Computed values

When Ga5Mn2Sc in #139 (spins ferromagnetic) is calculated with DFT-PBEsol, the volume is 15 Å³/atom. When zincblende BeSe in #216 (-2% biaxial strain in the (111) plane) is calculated with DFT (r2SCAN), the volume is 17 Å³/atom. When V5C4N in #166 is calculated with PET-OMat-S (machine-learned potential), the volume is 9 Å³/atom. When Ru3W in #221 is calculated with DFT (LDA), the volume is 14 Å³/atom. When palmierite-type V2Ba3O8 is calculated with PET-OMAD-S (machine-learned potential), the volume is 16 Å³/atom. Measurements on V2Ba3O8 (R-3m) find a volume of 15.70 Å³/atom (diffraction). When langasite-type Ca3Ga3Si2TaO14 is calculated with hybrid DFT (HSE06), the volume is 12 Å³/atom. When it is measured, the volume is 12.35 Å³/atom (diffraction). We ran PET-OMAD-S (machine-learned potential) on Ba2Si3O8 in #4 (+0.75% biaxial strain in the (001) plane) and found that its volume is 16 Å³/atom. Experiment gives unstrained Ba2Si3O8 (P21) a volume of 15.67 Å³/atom (diffraction). When Eu in #194 is calculated with hybrid DFT (HSE06), the volume is 51 Å³/atom. In the lab, Eu (Im-3m) shows a volume of 48.86 Å³/atom (diffraction). We ran HISS on La3Cu2Sn4 in C2/m (+1% biaxial strain in the (100) plane) and found that its volume is 27 Å³/atom. We ran DFT-PBE on Sn4Mn6YGe2 in #191 and found that its volume is 17 Å³/atom. We ran DFT (r2SCAN) on Y6AsP4Bi in #12 (+1.6% uniaxial strain along [001]) and found that its volume is 25 Å³/atom. When AlZr3C in #221 (+1% biaxial strain in the (001) plane) is calculated with DFT (r2SCAN), the volume is 19 Å³/atom. When TaP in #109 (+1% uniaxial strain along [001]) is calculated with SCAN+rVV10, the volume is 16 Å³/atom. When Co5IrWTa in #38 is calculated with DFT-PBEsol, the volume is 12 Å³/atom. When PtTe2 in #186 is calculated with rev-vdW-DF2, the volume is 26 Å³/atom. In experiments on PtTe2 (P-3m1), the volume is 24.43 Å³/atom (diffraction). When Al3SiCP2N in #6 (Pm order with 62% unlike pairs) is calculated with DFT (r2SCAN), the volume is 15 Å³/atom. We ran rev-vdW-DF2 on SnH2F2 in #15 and found that its volume is 13 Å³/atom. When Al6AgCoRu2 in #38 (at 5 GPa) is calculated with hybrid DFT (HSE06), the volume is 13 Å³/atom. We ran SevenNet-l3i5 (machine-learned potential) on PdCo in #166 and found that its volume is 13 Å³/atom. We ran DFT (r2SCAN) on TiMgF6 in #225 and found that its volume is 14 Å³/atom. We ran SevenNet-l3i5+D3(BJ) (machine-learned potential) on Cs3AlF6 in I4/mmm and found that its volume is 21 Å³/atom. In experiments on Cs3AlF6 (Fm-3m), the volume is 20.26 Å³/atom (diffraction). When Nb2GaC in R3m is calculated with r2SCAN+SOC, the volume is 14 Å³/atom. When Al2Rh in #225 is calculated with rMS-RPBEl, the volume is 17 Å³/atom. We ran optB88-vdW on Hf3TiBi2As2 in P3m1 and found that its volume is 22 Å³/atom. We ran PET-MAD-S 1.6 (machine-learned potential) on Zn2CdBe4STe6 in Cm and found that its volume is 24 Å³/atom. We ran DFT (r2SCAN) on SnF2 in #129 and found that its volume is 15 Å³/atom. Experimentally, SnF2 (P212121) has a volume of 18.11 Å³/atom (diffraction). We ran mBEEF on CoRbO2 in #194 and found that its volume is 12 Å³/atom. When BiRu2O6 in #162 (+1% biaxial strain in the (0001) plane) is calculated with SevenNet-0 (machine-learned potential), the volume is 13 Å³/atom. We ran r2SCAN+rVV10 on Ga2Se3 in #62 and found that its volume is 26 Å³/atom. When Ga2Se3 (Cc) is measured, the volume is 24.56 Å³/atom (diffraction). When BiTe in #225 (-1.5% biaxial strain in the (001) plane) is calculated with DFT-PBEsol, the volume is 32 Å³/atom. When unstrained BiTe (Fm-3m) is measured, the volume is 33.85 Å³/atom (diffraction). When Si3C2Sn in #156 is calculated with DFT-PBEsol, the volume is 15 Å³/atom. When Sr2Pd2Al in Fdd2 is calculated with PET-OMat-S (machine-learned potential), the volume is 25 Å³/atom. In experiments on it, the volume is 24.52 Å³/atom (293 K, diffraction).